Calculated properties

Task: estimate the PET-OMat-S (machine-learned potential) result for orthorhombic Al$_2$Ta (Cmmm).
Answer: bulk modulus 132 GPa

Q: What does r2SCAN meta-GGA give for Ti2Ni2InP (R3m)?
A: The bulk modulus is 147 GPa.

Q: What does SevenNet-0 (machine-learned potential) give for FeCoNi2 (F-43m)?
A: The bulk modulus is 135 GPa.

Task: estimate the SevenNet-0 (machine-learned potential) result for Co2AgAl3 (Cm).
Answer: bulk modulus 136 GPa

Q: What does PET-OMat-S (machine-learned potential) give for trigonal ordered Cd$_{0.75}$Zn$_{0.25}$Te (P3m1)?
A: The bulk modulus is 36 GPa.

As measured, HgSe (zinc blende, F-43m) has a bulk modulus of 51.6 GPa (high-pressure elastic constant measurement).
Task: estimate the DFT (PBE) result for wurtzite HgSe (P63mc).
Answer: bulk modulus 42 GPa

Q: What does rigid-ion Morse (force field) give for rhombohedral GeO$_6$TiZn$_2$ (R3)?
A: The bulk modulus is 178 GPa.

Q: What does r2SCAN meta-GGA give for tetragonal AsB$_2$N (P-4m2)?
A: The bulk modulus is 206 GPa.

Experiment gives Ti (P63/mmc) a bulk modulus of 105.1 GPa (300 K).
Task: estimate the WC result for cubic Ti (Fm-3m).
Answer: bulk modulus 118 GPa

Task: estimate the SevenNet-0 (machine-learned potential) result for LiZnPO4 (Pnma).
Answer: bulk modulus 94 GPa

In experiments on AsB (cubic, F-43m), the bulk modulus is 148 GPa.
Q: What does rev-vdW-DF2 give for hexagonal AsB (P-6m2)?
A: The bulk modulus is 60 GPa.

In experiments on AlN (Fm-3m), the bulk modulus is 304 GPa (shock compression equation of state).
Q: What does DFT (PBE) give for rocksalt AlN?
A: The bulk modulus is 254 GPa.

Q: What does PET-OMAD-S (machine-learned potential) give for cubic AsGa$_4$N$_3$ (P-43m)?
A: The bulk modulus is 133 GPa.

Q: What does MACE-MPA-0 (machine-learned potential) give for YScTa2O8 (P2)?
A: The bulk modulus is 145 GPa.

Task: estimate the MACE-MPA-0 (machine-learned potential) result for rhombohedral BiLi$_2$NbO$_6$ (R3).
Answer: bulk modulus 75 GPa

Task: estimate the PET-OMat-S (machine-learned potential) result for Mg2SeTe (R3m).
Answer: bulk modulus 39 GPa

Task: estimate the r2SCAN meta-GGA result for HfMoN2 (P4/mmm).
Answer: bulk modulus 312 GPa

Q: What does SevenNet-0 (machine-learned potential) give for monoclinic CGeO$_4$ (P2)?
A: The bulk modulus is 76 GPa.

Task: estimate the DFT (PBE) result for monoclinic AgAuPd$_2$ (C2/m).
Answer: bulk modulus 141 GPa

Task: estimate the r2SCAN meta-GGA result for cubic Ca$_2$LiO$_6$Re (Fm-3m).
Answer: bulk modulus 114 GPa

Task: estimate the DFT (PBE) result for tetragonal ordered Sc$_{0.75}$Ga$_{0.25}$N (P4/mmm) (on the lattice of Sc3InN4).
Answer: bulk modulus 145 GPa

Measurements on NSc (Fm-3m) find a bulk modulus of 221 GPa (powder, synchrotron XRD in a diamond anvil cell to 53.9 GPa).
Q: What does PET-MAD-S 1.6 (machine-learned potential) give for cubic NSc (Fm-3m) (on the lattice of NbN)?
A: The bulk modulus is 246 GPa.

Experiment gives S2Sn (P-3m1) a bulk modulus of 27.9 GPa.
Q: What does DFT (PBE) give for cubic S$_2$Sn (Pa-3)?
A: The bulk modulus is 72 GPa.

Q: What does DFT (PBE) give for hexagonal ordered CuIn$_{0.5}$Ga$_{0.5}$O$_2$ (P-6m2)?
A: The bulk modulus is 130 GPa.